First-principles data

Q: What does GGA-PBE give for In2GaAl2As5 (Cm)?
A: The harmonic mean of the directional hole effective masses is 0.079 m_0.

Q: What does GGA-PBEsol give for Bi incorporated on the Ge sublattice (site 1 of 2) in SnGe3Se8 (#81) (1 of 6 replaced) (remark: doubtful)?
A: The net magnetic moment of the simulation cell (spin only) is 0.333 μB and the largest local spin magnetic moment μ_spin is 0.048 μB.

Q: What does r²SCAN give for Pb2SSe (#166)?
A: The computed largest energy gap near the Fermi level is 0.560 eV and the computed gap between the highest occupied and lowest unoccupied levels is 0.560 eV.
Experiment gives PbS0.5Se0.5 (alloy, Fm-3m) a band gap of 0.33 eV (300 K).

Q: What does GGA-PBEsol give for the (11-20) surface of SnGe4C (P3m1) (3.9 Å film)?
A: The average DOS within approximately ±0.2 eV of the Fermi level is 0.709 states/eV per atom.

Task: estimate the PBE+D3(BJ) result for a neutral S vacancy (site 1 of 5) in W4S5Te3 (Pm) (24-atom cell).
Answer: avg. 1NN radial relaxation around the defect (+ outward, − inward) -0.033 Å and maximum host-atom displacement Δr_max 0.045 Å

Task: estimate the r²SCAN result for Fe7NiB4 (#38) (remark: doubtful: it includes the strain energy of another functional's geometry).
Answer: formation energy -0.23 eV/atom

Q: What does HSE give for ferroelectric lithium niobate?
A: The computed band gap is 4.93 eV.
Experiment gives LiNbO3 (R3c) an optical gap of 3.8 eV (single crystal, onset of fundamental absorption, approximate).

Task: estimate the LDA (VWN) result for the (11-20) surface of RuPt (P-6m2) (9.6 Å film) (remark: doubtful: it includes the strain energy of another functional's geometry).
Answer: γ_surf 2.91 J m-2

Task: estimate the GGA-PBEsol result for a neutral interstitial Cu atom in InAlN2 (#122) (32 atoms per supercell).
Answer: maximum host-atom displacement Δr_max 0.241 Å

Task: estimate the EAM (force field) result for FeCoTi2 (#225).
Answer: V/N 14.1 Å³ per atom

Task: estimate the GGA-PBEsol result for NaLiTaNbO6 (#146).
Answer: V/N 11.3 Å³ per atom

Task: estimate the r²SCAN+D3(BJ)-ATM result for the (110) surface plane of cubic rubidium selenide (5.7 Å thick film).
Answer: ionisation energy 3.24 eV

Q: What does GGA-PBEsol give for the (11-20) surface plane of TaInSe2 (#187) (8.5 Å thick film)?
A: The γ_surf is 1.01 J m-2.

Q: What does GGA-PBE give for Y incorporated on the Zr sublattice in HZO (#65) (1 of 4 replaced) (remark: doubtful: it includes the strain energy of another functional's geometry)?
A: The substitutional energy is 2.16 eV.

Task: estimate the r²SCAN result for a (100) thin film of LaScTe (thickness ≈ 9 Å, indices referred to the ordered cell, Nb substituted for the outermost Sc).
Answer: vacuum work function 3.00 eV

Task: estimate the GGA-PBEsol result for the (001) surface plane of Al4SiO8 (#12) (7.4 Å thick film).
Answer: electron affinity (EA) 4.20 eV

Q: What does GGA-PBEsol give for the (0001) surface of β-Si3N4 (P63/m) (7.3 Å film)?
A: The ionisation energy is 5.82 eV.

Q: What does GGA-PBE give for the (0001) surface of 4H-Ge (P63/mmc) (13.3 Å film, hydrogen-capped)?
A: The electron affinity (EA) is 4.25 eV.

Q: What does GGA-PBE give for Hf2CrN3 (#69)?
A: The volumetric mass density is 11.32 g/cm3, the ⟨d_NN⟩ is 2.135 Å and the average distance between Cr and its 6 nearest neighbours is 2.218 Å.

Q: What does DFT-LDA give for the (110) surface plane of Mn3Al (#225) (4.0 Å thick film) (remark: not the ground state; doubtful: it includes the strain energy of another functional's geometry)?
A: The γ_surf is 2.55 J m-2.

Q: What does SevenNet-l3i5 (machine-learned potential) give for neutral interstitial Hf in tetragonal hafnia (24-atom cell, O-rich growth conditions)?
A: The E_f is 16.43 eV.

Task: estimate the SevenNet-0 (machine-learned potential) result for the (001) surface plane of FeB-type manganese monoboride (4.1 Å thick film).
Answer: γ_surf 2.53 J m-2

Q: What does rev-vdW-DF2 give for an isolated sheet of lead(II) oxide (#31) (1L nanosheet)?
A: The ionisation energy is 4.89 eV.

Task: estimate the r²SCAN result for Nb incorporated on the Ti sublattice in zirconium titanate (#51) (Nb doping level: 25%).
Answer: computed largest energy gap near the Fermi level 2.450 eV and computed gap between the highest occupied and lowest unoccupied levels 0.000 eV
Experiment gives undoped ZrTiO4 (alloy, Pbcn) a band gap of 3.65 eV (diffuse reflectance at room temperature).

Q: What does PBE+D3(BJ) give for an isolated sheet of 1T-hafnium diselenide (thickness of 3 layers)?
A: The electron affinity (EA) is 5.06 eV.

Q: What does r²SCAN give for CsMn2P2 (#139)?
A: The average DOS within approximately ±0.4 eV of the Fermi level is 0.513 states/eV per atom, the spin polarisation near the Fermi level is -41.65 % and the largest local spin magnetic moment μ_spin is 2.025 μB.
As measured, it has an ordered moment of 2.94 μB (for Mn, 3.5 K, neutron powder diffraction).

Q: What does GGA-PBEsol give for Si incorporated on the Ga sublattice (next to 6 Gd and 3 Mg) in MgGdGa (#189) (Si doping level: 11.1%)?
A: The unit-cell parameter a is 7.244 Å, the c is 4.398 Å, the average distance from the impurity site to the 9 nearest atoms is 2.979 Å and the relative change in volume per atom is -0.635 %.

Q: What does PBE+D3(BJ) give for Nb incorporated on the Ta sublattice in TaWS4 (#187) (+1% biaxial strain in the (0001) plane, 1/4 doping)?
A: The substitutional energy is -0.01 eV.

Q: What does GGA-PBEsol give for the (001) surface of Pd (Fd-3m) (4.8 Å film)?
A: The γ_surf is 1.77 J m-2.
Experimentally, Pd (fcc, Fm-3m) has a mean surface energy of 2.1 J/m².

Task: estimate the PBE+D3(BJ) result for SbI3Cl5F3 (P1) (remark: doubtful).
Answer: lattice constant b 6.935 Å

Q: What does GGA-PBE give for the (11-20) surface plane of calcium cyanamide (#166) (5.6 Å thick film)?
A: The ionisation energy is 4.15 eV.

Q: What does MACE-MPA-0 (machine-learned potential) give for HfTiSi4 (#22)?
A: The isotropic shear modulus μ (Hill approximation) is 94.66 GPa and the Hill-averaged Young's modulus is 235.6 GPa.